DFT results

| Compound | Symmetry | Case | Theory | Remark | Result | experiment |
|---|---|---|---|---|---|---|
| Ru3PtAl4 | R-3m, #166 | -1.5% biaxial strain in the (0001) plane | DFT (PBEsol) | - | V/N 13.0 Å³/atom | - |
| SbNO | Cc, #9 | - | DFT (r2SCAN) | - | V/N 20.1 Å³/atom | - |
| GeTeSe | P-3m1, #164 | - | hybrid DFT (HSE06) | doubtful: it includes the strain energy of another functional's geometry | ΔEf 0.02 eV/atom | - |
| higher manganese silicide Mn4Si7 | - | -1.6% uniaxial strain along [001] | LAK | doubtful | direction-averaged hole mass mh (harmonic mean) 2.433 m0 | - |
| LuAg2 | P6/mmm, #191 | - | hybrid DFT (HSE06) | without LO-TO splitting | top zone-centre optical mode 165 1/cm | - |
| FeCl2F6 | R-3, #148 | at 6 GPa | PBEsol+SOC | - | density of states within about 0.2 eV of the Fermi energy 0.506 states/eV per atom; highest spin magnetic moment among all atomic sites 2.162 μ_B; magnitude of the largest atomic orbital magnetic moment 0.089 μ_B | - |
| L10 NiFe | - | +2.25% shear strain between [001] and [110] | HSE12s | - | total magnetic moment per atom 1.99 Bohr magnetons per atom | unstrained NiFe (alloy, Fm-3m): saturation moment per atom = 1.64 μB (magnetic induction) |
| TlIrS2 | P6_3/mmc, #194 | - | hybrid DFT (HSE06) | - | V/N 20.4 Å³/atom | - |
| CdHg2Zn2S5 | R3m, #160 | - | hybrid DFT (HSE06) | - | unit cell dimension a 4.029 Å; lattice parameter c 49.94 Å; volumetric mass density 5.710 g/cc; mean nearest-neighbor separation 2.443 Å; shortest Hg nearest-neighbour distance 2.527 Å; longest center-to-vertex distance in the Hg coordination polyhedron 2.538 Å | - |
| HgSnSTe | P4/mmm, #123 | - | DFT (r2SCAN) | - | V/N 26.8 Å³/atom | - |
| Ga5B3N7Sb | P3m1, #156 | - | hybrid DFT (HSE06) | - | density of states within about 0.4 eV of the Fermi energy 0.055 states/eV per atom | - |
| WPd8 | I4/mmm, #139 | - | DFT-LDA | - | density of states within about 0.2 eV of the Fermi energy 0.797 states/eV per atom | - |
| K2Na2PoSe | P4/nmm, #129 | - | hybrid DFT (HSE06) | - | lowest zone-center optical phonon frequency (negative if imaginary) 30.74 1/cm | - |
| Cu2FeAlO4 | P-3m1, #164 | +1% biaxial strain in the (10-10) plane | DFT (PBEsol) | doubtful | strain-induced change in total energy 2.078 meV/atom | - |
| Mg2Zr2PdPtIn2 | P-4m2, #115 | - | PBEsol+DMFT | - | maximum long-time d-shell magnetic moment in the paramagnetic phase 0.000 μ_B; largest instantaneous d-electron local moment 0.706 μ_B; QP mass enhancement 1.004 | - |
| SnZrSe2Te2 | Cm, #8 | - | MS1 | - | density of states within about 0.2 eV of the Fermi energy 0.246 states/eV per atom | - |